Calculations on the (100) surface plane of Al₃B₂P₅ (Imm2) (film thickness 7.2 Å) with HSE06@PBE yield a calculated band gap of 1.68 eV. Calculations on an Al(Si) center in H₂ZnSiO₄ (Pm) (1 out of 4) with PET-OMat-S (machine-learned potential) yield a substitution energy of 0.05 eV. Calculations on a (100) film of ThAgPO (about 8 Å thick (on the ordered crystal's own axes), with Zr for the outermost Th) with HSE yield an electron affinity of 3.48 eV. With GGA-PBE, we obtain for the (0001) surface plane of C40 TaSi₂ (P6₂22) (film thickness 10.9 Å) a density of states within about 0.2 eV of the Fermi level of 0.701 states/eV per atom. Calculations on the (100) surface of HfZrN2 (Pmmn) (7.9 Å film) with r²SCAN yield a density of states within about 0.2 eV of the Fermi level of 0.473 states/eV per atom. With SevenNet-0 (machine-learned potential), we obtain for KAg₃Se₂ (C2/m) a volume of 25.1 Å³/atom. As measured, it has a volume of 23.98 Å³/atom (diffraction). Calculations on the (110) surface plane of Fe₂Co₃Ga (P4/mmm) (film thickness 6.0 Å) with PET-OMat-S (machine-learned potential) yield a surface energy of 1.97 J/m2. Calculations on a V(Sr)× center (6-fold site) in Sr₂SbCl (P3m1) (36-atom supercell) with WC (remark: doubtful: the moment doesn't fit the electron count, so bands are partly filled on this k-mesh) yield a net spin moment of the cell of 0.514 μB and a largest spin moment on one atom of 0.116 μB.